Calculated properties

Formula & Space group & Case & observed & Functional & Remark & Result \\
\hline
AgCu4 & C2/m & (001) surface, 8.2 Å film & - & HSE06 & - & calculated band gap 0.00 eV \\
Cu4TiGeSe6 & Cm & - & - & SevenNet-0 (machine-learned potential) & - & formation energy -0.41 eV per atom \\
InAlCl6 & C2 & sheet, 4 layers & - & OFR2 & - & ionization potential 7.84 eV \\
Cd1 O6 Sn5 & Pm & nanosheet, 1 layer & - & r2SCAN+D3(BJ) & - & calculated smallest direct gap 1.722 eV \\
Ag1 Cu1 Sc1 Y1 & P4mm & neutral yttrium on the scandium site, 32-atom cell & - & r2SCAN+SOC & - & density of states within about 0.4 eV of the Fermi level 0.700 states/eV per atom \\
Sr4YSe5 & I4/m & neutral Sr vacancy, 30-atom cell & - & LDA & - & density of states within about 0.4 eV of the Fermi level 0.181 states/eV per atom \\
Ga3 In1 N4 & P3m1 & - & In0.25Ga0.75N (alloy, wurtzite, P63mc): band gap = 2.71 eV (film, spectroscopic ellipsometry) & DD-RSH-CAM & - & calculated widest gap near the Fermi level 2.041 eV; calculated gap between filled and empty levels 2.041 eV \\
Co2 Pd3 & R-3m & - & - & MEAM (force field) & - & bulk modulus 216 GPa \\
Ge6 Ta1 Ti2 & C222 & (001)-oriented surface, 13.5 Å film & - & HISS & - & calculated band gap 0.00 eV \\
Ba5 Se4 Te1 & Immm & - & - & r²SCAN & - & formation energy -2.32 eV per atom \\
Mg1 Y1 Zn11 & P1 & close pair & - & r²SCAN & doubtful: the reference from which the result counts may be unsound & interaction energy of the pair (negative for attraction) 0.089 eV \\
Bi1 Se6 Sn5 & C2/m & (010)-oriented surface, 18.6 Å film & - & HSE06 & - & work function 3.75 eV \\
Mg5MnPt6 & Immm & neutral Pt vacancy (next to 7 Mg, 1 Mn and 4 Pt), 24-atom cell & - & PBEsol & - & density of states within about 0.4 eV of the Fermi level 0.296 states/eV per atom; spin polarisation near the Fermi level -9.35 %; net spin moment of the cell 8.58 μB; largest spin moment on one atom 3.868 μB \\
Mo3 Nb2 Ta1 & P4/mmm & (110)-oriented surface, 9.0 Å film & - & r2SCAN+SOC & doubtful: it includes the strain energy of another functional's geometry & surface energy 2.79 J/m² \\
Cl6 Sr1 Th1 & R-3 & - & - & SOGGA & - & mean electronic relative permittivity 2.971; long-wavelength refractive index (mean over directions) 1.724; birefringence (extraordinary less ordinary index) 0.011 \\
Ca2 Pt1 Si1 & R3m & gold incorporated on the platinum sublattice, 1 in 7 & - & HSE06 & doubtful & substitution energy 1.11 eV \\
O4 W1 Zn2 & C2/c & (001)-oriented surface, 4.3 Å film & - & SOGGA & doubtful: the cells may differ in a second way, such as a distortion that only some of them made, so their differences needn't come from the stated change & electron affinity 4.14 eV \\
FeCo3Ga2 & P4/mmm & Zn substituting for Fe, 1 in 4 & - & r²SCAN & doubtful: the cells may be in different spin or electronic states, so their differences needn't come from the stated change & substitution energy 0.74 eV \\
Bi3AsTe3 & P21/m & (010) surface, 6.5 Å film & - & BLYP & doubtful: it includes the strain energy of another functional's geometry & surface energy 0.14 J/m² \\
PbGe2Br6 & C2/m & sheet, 3 layers & - & HSE06 & - & calculated band gap 3.06 eV \\
C2 Ge3 Si7 & P3m1 & antimony incorporated on the germanium sublattice (next to 1 Ge and 3 Si), 1 in 12 & - & vdW-DF3-opt1 & doubtful: it includes the strain energy of another functional's geometry & substitution energy 1.13 eV \\
B2 TiCo & - & scandium incorporated on the titanium sublattice, 1 in 16 & - & PET-OMat-S (machine-learned potential) & - & substitution energy 0.13 eV \\
Cd1 Mg1 Pb2 Se6 Sn2 & C2 & - & - & r²SCAN & - & formation energy -0.68 eV per atom \\
Y3Pt2Zn9 & C2/m & neutral Y vacancy (next to 2 Pt and 14 Zn), 28-atom cell, from the pure elements & - & SOGGA11 & doubtful: it includes the strain energy of another functional's geometry & formation energy 2.91 eV \\